Crystal  Space group  Case  Functional  Remark  Result  observed
TaNbAsP  #44  (100) facet, 6.7 Å film  PBE  -  mean distance to the closest neighbouring atom 2.494 Å; film thickness t from the outermost nuclear positions 5.392 Å; closest atom–atom distance 2.384 Å  -
AsP  #160  -  PBEsol  -  volume per atom 18.3 Å³ per atom  -
H₄MnO₂Cl₂  #12  point defect Se(Cl), 1 in 8  PBEsol  not the ground state  net spin magnetic moment per cell 19 μ_B; highest spin moment of any atom 4.447 μ_B  -
ZrSnS4  Imma  (110) surface, 10.2 Å film  HSE06@PBE  -  electron affinity (EA) 4.72 eV  -
cubic perovskite potassium magnesium fluoride  -  -  PBEsol  -  unit-cell edge length a 3.991 Å  a = 3.973 Å (perovskite, pseudocubic one-formula cell)
WMoTe4  -  Br substituting for Te (next to 2 Mo and 1 W) in a sheet, 12.5% Br  PBEsol  doubtful  work function φ 4.09 eV  -
IrAgSi₂  #31  (100) facet, 7.1 Å film  optB88-vdW  -  density of states within about 0.2 eV of the Fermi energy 0.269 states/eV per atom  -
L10 iron platinum  -  -  MACE-MPA-0 (machine-learned potential)  -  volume per atom 14.1 Å³ per atom  volume 13.70 Å³/atom (diffraction)
tin diselenide  -  point defect Br(Se) in a sheet, 7.14% Br  PBE  -  computed max. energy gap near E_F 0.807 eV; computed electronic gap between occupied and empty levels 0.000 eV  -
CoNiGe₂  #26  -  PBEsol  -  volume per atom 12.9 Å³ per atom  -
GaAl₂As₂P  #156  neutral point defect P(Ga), 24-atom cell, from the pure elements  optB88-vdW  doubtful: it includes the strain energy of another functional's geometry  formation energy 2.42 eV  -
Hf₂CH  #166  (101̄0) facet, 3.8 Å film  PET-MAD-S 1.6 (machine-learned potential)  -  γ_surf 2.39 J/m2  -